Compound & Space group & System & lab value & Functional & Remark & Volume [Å³/atom] \\
\hline
C₂Ge₂Si₃Zr & R3m & under 10 GPa pressure & - & GFN1-xTB (tight binding) & - & 15.7 \\
CGePb & P3m1 & - & - & WC & - & 19.7 \\
Hf₂S₂Se₆TiZr & Cm & ε_biax = +0.75% in the (100) plane & - & r2SCAN+D3(BJ) & - & 24.0 \\
FeSb₂ (iron diantimonide) & Pnnm & - & volume = 20.32 Å³/atom (diffraction) & MACE-MPA-0 (machine-learned potential) & - & 20.2 \\
InCuS & Cmme & - & - & PET-MAD-S 1.6 (machine-learned potential) & doubtful: it relaxed to a cell whose proportions differ from the given one's by over 8% & 26.0 \\
Co₂FeP₂W & Pmc2₁ & - & - & PBE & - & 11.6 \\
cubic perovskite NbO₃Sr & Pm-3m & - & NbO3Sr (Pnma): volume = 13.07 Å³/atom (diffraction) & LDA & - & 12.8 \\
Cs2Sn2Cl3Br3 & P4mm & - & - & PBE & - & 38.2 \\
HfO₈Ti₃ & I4/mmm & - & - & MACE-MPA-0 (machine-learned potential) & - & 9.8 \\
Ag₄S₂Se₂Sn & P-42₁m & - & - & SevenNet-0 (machine-learned potential) & - & 24.8 \\
MoS₃SeTa & P3m1 & - & - & rev-vdW-DF2 & - & 19.3 \\
Co₄Mn₃P₄W & Pm & ε_biax = +1.5% in the (100) plane & - & PBE & - & 11.8 \\
Ba₃Nb₂O₉Sr & P6₃/mmc & under 6 GPa pressure & Ba3Nb2O9Sr (P63/mmc) at ambient pressure: volume = 16.33 Å³/atom (diffraction) & CHGNet 0.3.0 (machine-learned potential) & - & 16.2 \\
O₅TiW & I4mm & - & - & PBE & - & 17.8 \\
Li3SiC2 & Imm2 & - & - & PBE & - & 15.2 \\
MgCdZn2S4 & P3m1 & - & - & PBE+D3(BJ) & - & 22.0 \\
Cu (copper) & - & - & volume = 11.60 Å³/atom (diffraction) & LAK & - & 12.2 \\
cubic strontium zirconate & - & under 5 GPa pressure & SrZrO3 (Pnma) at ambient pressure: volume = 13.79 Å³/atom (diffraction) & RPBE & - & 14.4 \\
AlB₇N₈ & Imm2 & under 2 GPa pressure & - & PET-OMat-S+D3(BJ) (machine-learned potential) & - & 8.8 \\
HfNi₂Si₃Ti₂ & Pm & ε_biax = +1% in the (001) plane & - & PET-OMat-S (machine-learned potential) & - & 14.8 \\
GeO₄Sn & P2₁/c & - & - & PBE & - & 11.1 \\
Cu₃S₃Y & R-3 & - & - & PBEsol & - & 16.8 \\
Al4Se3S & P3m1 & +3% biaxial strain in the (0001) plane & - & PET-OMAD-S+D3(BJ) (machine-learned potential) & - & 23.5 \\
Ir₂Sr & Fd-3m & - & - & PBEsol & doubtful & 18.6 \\